{"formula": "beta-cristobalite silica", "sg": "I4̄2d", "case": "biaxial ε∥ = +1%, (001) plane", "xc": "Vashishta (force field)", "average volume per atom [Å³/atom]": 14.7, "experimental value": "unstrained SiO2 (P3221): volume = 12.57 Å³/atom (diffraction)"}